According to DFT (r2SCAN), TiTaW6 in Pmmm has a longest W bond length in the first coordination shell of 2.779 angstrom.
At the non-SCC DFTB (tight binding) level, α-Si3N4 in P31c shows an atomic volume of 10.4 Å^3/atom. In the lab, Si3N4 (P31c) shows a volume of 10.49 Å³/atom (diffraction).
According to DFT (PBEsol), Cd2HgS3 in I-4m2 (ε_biax = +2% in the (001) plane) (remark: without LO-TO splitting) has a highest phonon wavenumber at q = 0 (without LO–TO splitting) of 272 cm⁻¹.
At the DFT (PBE) level, antifluorite K2Se in Fm-3m shows a calculated bandgap of 2.15 eV.
According to PET-OMAD-S+D3(BJ) (machine-learned potential), Ga4TeSeS2 in P3m1 has an incompressibility of 38 GPa.
According to DFT (PBE), MnFe6Ga6 in Immm has a maximum atom-resolved spin moment of 3.630 μB.
According to HSE06@PBE, Cd3Zn3STe5 in Cm (under biaxial strain of -1.5% in the (001) plane, other dimensions fixed) has a calculated direct gap E_g,dir of 1.493 eV.
At the hybrid DFT (HSE06) level, HfSnTe2Se2 in C2 (+0.75% uniaxial strain along [100]) shows a calculated bandgap of 1.03 eV.